GFN1-xTB (tight binding) gives Pd7Zn [I4/mmm] a Hill-averaged shear modulus G_H of 13.57 GPa, a polycrystalline Young's modulus (Hill) of 39.20 GPa, a second-order elastic constant C11 of 128.6 GPa, a second-order elastic constant C12 of 123.0 GPa, a second-order elastic constant C13 of 110.3 GPa and a second-order elastic constant C33 of 126.6 GPa. PET-MAD-S 1.6 (machine-learned potential) gives Ag5Zn [P-6m2] a Hill-averaged shear modulus G_H of 30.83 GPa, a polycrystalline Young's modulus (Hill) of 82.41 GPa, a second-order elastic constant C11 of 129.2 GPa, a second-order elastic constant C12 of 69.27 GPa, a second-order elastic constant C13 of 54.37 GPa and a second-order elastic constant C33 of 141.9 GPa. PET-MAD-S 1.6 (machine-learned potential) predicts that Li2BaP2 [I4/mmm] has a Hill-averaged shear modulus G_H of 42.28 GPa, a polycrystalline Young's modulus (Hill) of 97.07 GPa, a second-order elastic constant C11 of 108.6 GPa, a second-order elastic constant C12 of 28.94 GPa, a second-order elastic constant C13 of 18.86 GPa and a second-order elastic constant C33 of 73.05 GPa. PET-OMAD-S (machine-learned potential) predicts that Ca3MgC4N8 [R-3m] has a Hill-averaged shear modulus G_H of 22.33 GPa, a polycrystalline Young's modulus (Hill) of 61.03 GPa, a second-order elastic constant C11 of 106.1 GPa, a second-order elastic constant C12 of 37.77 GPa, a second-order elastic constant C13 of 55.95 GPa and a second-order elastic constant C33 of 226.2 GPa. DFT-PBEsol predicts that MgZnSc4O8 [R3m] has a Hill-averaged shear modulus G_H of 67.48 GPa, a polycrystalline Young's modulus (Hill) of 177.7 GPa, a second-order elastic constant C11 of 277.5 GPa, a second-order elastic constant C12 of 119.9 GPa and a second-order elastic constant C13 of 104.8 GPa. PET-OMAD-S (machine-learned potential) predicts that NaGaGeSe4 [I-4] has a Hill-averaged shear modulus G_H of 6.62 GPa, a polycrystalline Young's modulus (Hill) of 17.87 GPa, a second-order elastic constant C11 of 37.29 GPa, a second-order elastic constant C12 of 11.90 GPa, a second-order elastic constant C13 of 15.72 GPa and a second-order elastic constant C33 of 21.31 GPa. Stillinger-Weber (force field) predicts that Cd2HgZn2S5 [R3m] has a Hill-averaged shear modulus G_H of 34.74 GPa, a polycrystalline Young's modulus (Hill) of 90.76 GPa, a second-order elastic constant C11 of 131.5 GPa, a second-order elastic constant C12 of 53.67 GPa, a second-order elastic constant C13 of 50.26 GPa and a second-order elastic constant C33 of 131.0 GPa. PET-OMat-S (machine-learned potential) predicts that NbVAg8 [Cmmm] has a Hill-averaged shear modulus G_H of 27.60 GPa, a polycrystalline Young's modulus (Hill) of 75.93 GPa, a Poisson's ratio (Hill) of 0.375, a longitudinal sound velocity v_l (polycrystalline) of 3.794 km/s, a polycrystalline shear wave velocity of 1.694 km/s and a Debye temperature from elastic constants of 219.7 K. PET-OMAD-S (machine-learned potential) predicts that CaMg2Sb2 [C2/m] has a Hill-averaged shear modulus G_H of 26.56 GPa, a polycrystalline Young's modulus (Hill) of 65.18 GPa, a Poisson's ratio (Hill) of 0.227, a longitudinal sound velocity v_l (polycrystalline) of 4.345 km/s, a polycrystalline shear wave velocity of 2.582 km/s and a Debye temperature from elastic constants of 281.3 K. In the lab, CaMg2Sb2 (P-3m1) shows a longitudinal speed of sound of 4.33 km/s (polycrystal) and a transverse speed of sound of 2.716 km/s (polycrystal). PET-MAD-S 1.6 (machine-learned potential) predicts that Ba2MgIn3 [Cm] has a Hill-averaged shear modulus G_H of 21.53 GPa, a polycrystalline Young's modulus (Hill) of 52.40 GPa, a Poisson's ratio (Hill) of 0.217, a longitudinal sound velocity v_l (polycrystalline) of 3.314 km/s, a polycrystalline shear wave velocity of 1.993 km/s and a Debye temperature from elastic constants of 204.9 K. SevenNet-l3i5 (machine-learned potential) gives MgYPdAu [F-43m] a Hill-averaged shear modulus G_H of 4.36 GPa, a polycrystalline Young's modulus (Hill) of 12.85 GPa, a second-order elastic constant C11 of 98.59 GPa, a second-order elastic constant C12 of 75.30 GPa, a second-order elastic constant C44 of 1.93 GPa and a Poisson's ratio (Hill) of 0.474. DFT-PBEsol gives KNa2Bi [Fm-3m] (with the lattice vectors of KNa2Sb) a Hill-averaged shear modulus G_H of 15.02 GPa, a polycrystalline Young's modulus (Hill) of 36.96 GPa, a second-order elastic constant C11 of 35.87 GPa, a second-order elastic constant C12 of 16.37 GPa, a second-order elastic constant C44 of 20.06 GPa and a Poisson's ratio (Hill) of 0.231. PET-MAD-S 1.6 (machine-learned potential) predicts that Cu2CdGeTeSSe2 [Cm] has a Hill-averaged shear modulus G_H of 22.55 GPa, a polycrystalline Young's modulus (Hill) of 60.00 GPa, a highest Γ-point phonon frequency of the simulation cell of 315.3 cm^-1, an alloy formation enthalpy from the Fmm2 parent compounds Cu2CdGeS2Se2 and Cu2CdGeTe2Se2 of 2.477 meV/atom, a Poisson's ratio (Hill) of 0.330 and a longitudinal sound velocity v_l (polycrystalline) of 4.001 km/s. MACE-MPA-0 (machine-learned potential) gives LaGaZn [C2/m] a Hill-averaged shear modulus G_H of 32.64 GPa, a polycrystalline Young's modulus (Hill) of 81.40 GPa, a Poisson's ratio (Hill) of 0.247, a longitudinal sound velocity v_l (polycrystalline) of 3.825 km/s, a polycrystalline shear wave velocity of 2.217 km/s and a Debye temperature from elastic constants of 258.2 K. MACE-MPA-0 (machine-learned potential) gives Mg3Sc2Ru [P4/mmm] a Hill-averaged shear modulus G_H of 29.83 GPa, a polycrystalline Young's modulus (Hill) of 74.98 GPa, a second-order elastic constant C11 of 127.5 GPa, a second-order elastic constant C12 of 23.85 GPa, a second-order elastic constant C13 of 38.87 GPa and a second-order elastic constant C33 of 48.60 GPa. DFT-PBEsol gives In3GaAs2Sb2 [Pmm2] a Hill-averaged shear modulus G_H of 24.86 GPa, a polycrystalline Young's modulus (Hill) of 64.04 GPa, a Poisson's ratio (Hill) of 0.288, an estimated Vickers hardness (empirical correlation) of 3.754 GPa, a longitudinal sound velocity v_l (polycrystalline) of 3.853 km/s and a polycrystalline shear wave velocity of 2.103 km/s.